formula, space group, system, theory, mean atomic volume [A^3/atom], expt.
MnRu2Ga, R-3m, -, HSE06, 13, -
Ga4P2AsSb, P3m1, -, LDA, 22, -
KNaCdSiS2Se2, P1, -, r2SCAN+D3(BJ), 24, -
Sb2AsS2, C2/m, at 3 GPa, HSE06+D3(BJ), 21, Sb2AsS2 (C2/m) at ambient pressure: volume 24.04 Å³/atom (diffraction)
cesium sodium iodide (CsNaI2), P4/nmm, -, r²SCAN, 48, -
Ga3AsN2, Cmc21, -, r2SCAN+rVV10, 14, -
CsVTe2, C2/c, -, PET-OMat-S (machine-learned potential), 42, -
indium gallium phosphide (InGa6P7), R3m, +2% (0001) biaxial strain, HSE06, 22, -
yttrium scandium gold germanide (YScAu2Ge2), P3m1, -, MACE-MPA-0 (machine-learned potential), 20, -
CaYCuZn, F-43m, -, HSE06, 23, -
ZrGeO4, Cmmm, -0.8% (010) biaxial strain, LDA, 11, unstrained ZrGeO4 (I41/a): volume 10.41 Å³/atom (diffraction)
thallium yttrium sulfide (TlYS2), R3m, -, SevenNet-0 (machine-learned potential), 27, -